First-principles data

* Sr2MgWO6 [No. 87]: PET-MAD-S 1.6+D3(BJ) (machine-learned potential) volume 12 Å³ per atom
* Ni2In2Bi [No. 156]: PET-OMat-S (machine-learned potential) volume 20 Å³ per atom
* YVAs2 [No. 123], +3% (001) biaxial strain: MACE-MPA-0 (machine-learned potential) volume 22 Å³ per atom
* LaScO3 [No. 194], ε_[0001] = +1%, uniaxial: PBEsol volume 15 Å³ per atom; vs expt.: unstrained LaScO3 (Pnma): volume 13.31 Å³/atom (diffraction)
* TaW [No. 38]: PBE volume 17 Å³ per atom
* Sn2GeSiO8 [P2]: r2SCAN volume 10 Å³ per atom
* cubic perovskite BaZrO3, ε_[111] = -2.4%, uniaxial: PET-MAD-S 1.6 (machine-learned potential) volume 15 Å³ per atom; vs expt.: unstrained BaZrO3 (Pm-3m): volume 14.73 Å³/atom (diffraction)
* natisite-type Li2TiGeO5, pressurized to 15 GPa: PBEsol volume 10 Å³ per atom
* Mo4SSe7 [P3m1], -1.6% biaxial strain in the (0001) plane: GFN1-xTB (tight binding) (remark: doubtful: it relaxed to a cell whose proportions differ from the given one's by over 8%) volume 19 Å³ per atom
* SrCaGaNbO6 [I-4]: r2SCAN volume 12 Å³ per atom
* α-WC: PBEsol volume 10 Å³ per atom; vs expt.: volume 10.32 Å³/atom (diffraction)
* MnP-type FeP: PBEsol volume 11 Å³ per atom; vs expt.: volume 11.80 Å³/atom (diffraction)
* MnTe [No. 194], pressurized to 16 GPa: LDA (remark: doubtful) volume 15 Å³ per atom; vs expt.: MnTe (Fm-3m) at ambient pressure: volume 26.73 Å³/atom (diffraction)
* RbLiO [No. 194]: SCAN volume 15 Å³ per atom; vs expt.: RbLiO (Pnma): volume 17.11 Å³/atom (diffraction)
* MoVS2Se2 [No. 156]: PBE+D3(BJ) volume 18 Å³ per atom
* HgTe [F-43m]: LDA volume 34 Å³ per atom; vs expt.: volume 33.70 Å³/atom (diffraction)